RbSm2CuSe4 (Cmcm) by DFT (PBE) → atomic volume 28 Å3/atom [measured: volume = 27.01 Å³/atom (diffraction)]
half-Heusler TiPdGe by r2SCAN meta-GGA → atomic volume 17 Å3/atom [measured: TiPdGe (P-62m): volume = 15.52 Å³/atom (293 K, diffraction)]
BaLaFe7 (R-3m, #166) by r2SCAN meta-GGA → atomic volume 17 Å3/atom
Au3Zn (Cmce, #64) by DFT (PBE) → atomic volume 17 Å3/atom [measured: volume = 16.26 Å³/atom (diffraction)]
MgCd2S3 (Cmc2_1, #36) by r²SCAN+rVV10 → atomic volume 24 Å3/atom
NpGa2 (P6_3/mmc, #194) by r2SCAN meta-GGA → atomic volume 22 Å3/atom
Hg2CdF4 (P4/nmm, #129) by r2SCAN meta-GGA → atomic volume 16 Å3/atom
LiSrN (P4_2/mmc, #131) by r2SCAN meta-GGA → atomic volume 18 Å3/atom
CuBeP (F-43m, #216) by DFT (PBE) → atomic volume 13 Å3/atom
AgInS2 (R-3m) by r²SCANh → atomic volume 20 Å3/atom [measured: volume = 19.76 Å³/atom (diffraction)]
SrTiF6 (R-3, #148) by r2SCAN meta-GGA → atomic volume 18 Å3/atom
Rh2Pd3In6 (P4/mmm) by DFT (PBE) → atomic volume 19 Å3/atom
V2AlB2 (Cmmm), no spin by r2SCAN meta-GGA → atomic volume 10 Å3/atom
AgAlS2 (P3m1, #156) by r2SCAN meta-GGA → atomic volume 18 Å3/atom [measured: volume = 18.14 Å³/atom (diffraction)]
RbTaO3 (P4mm) by r2SCAN meta-GGA → atomic volume 16 Å3/atom [measured: RbTaO3 (C2/m): volume = 16.53 Å³/atom (diffraction)]
RbAg2VS4 (P-42m, #111) by DFT (PBE) → atomic volume 31 Å3/atom
Be2BO2N (R3m) by DFT (PBE) → atomic volume 7 Å3/atom
Li2CdF4 (P2_1/c, #14) by r2SCAN meta-GGA → atomic volume 13 Å3/atom
Li2Y2MoO5 (P-1, #2) by r²SCAN+U → atomic volume 13 Å3/atom
ThMnPdSi2 (P4_2/mmc, #131) by r2SCAN meta-GGA → atomic volume 18 Å3/atom
CsSrCuC4 (Cm, #8) by r2SCAN meta-GGA → atomic volume 25 Å3/atom
ScMgAl4 (F-43m, #216) by r2SCAN meta-GGA → atomic volume 18 Å3/atom
Ag3SbS4 (R3c, #161) by r2SCAN meta-GGA → atomic volume 23 Å3/atom
U2ReH6 (Fm-3m, #225), spin-paired calculation by DFT (PBE) → atomic volume 10 Å3/atom
Ba6Ni3N (P-3m1, #164) by r2SCAN meta-GGA → atomic volume 37 Å3/atom
LaPdBi (P6_3/mmc, #194) by r²SCAN+rVV10 → atomic volume 26 Å3/atom
Y2Pt3Al (Immm, #71) by r2SCAN meta-GGA → atomic volume 20 Å3/atom
KAgO (Cmcm, #63) by r2SCAN meta-GGA → atomic volume 21 Å3/atom [measured: KAgO (I-4m2): volume = 22.20 Å³/atom (diffraction)]
MnO2 (Fd-3m, #227) by BEEF-vdW → atomic volume 11 Å3/atom [measured: MnO2 (P42/mnm): volume = 9.26 Å³/atom (diffraction)]
ZrSnF6 (R-3, #148) by r²SCAN+U → atomic volume 21 Å3/atom [measured: ZrSnF6 (P2/c): volume = 13.83 Å³/atom (295 K, diffraction)]
Sr2CoO3F (Fmm2, #42) by r²SCAN+U+rVV10 → atomic volume 13 Å3/atom
Sr2CaReO6 (P2_1/c, #14) by r2SCAN meta-GGA → atomic volume 14 Å3/atom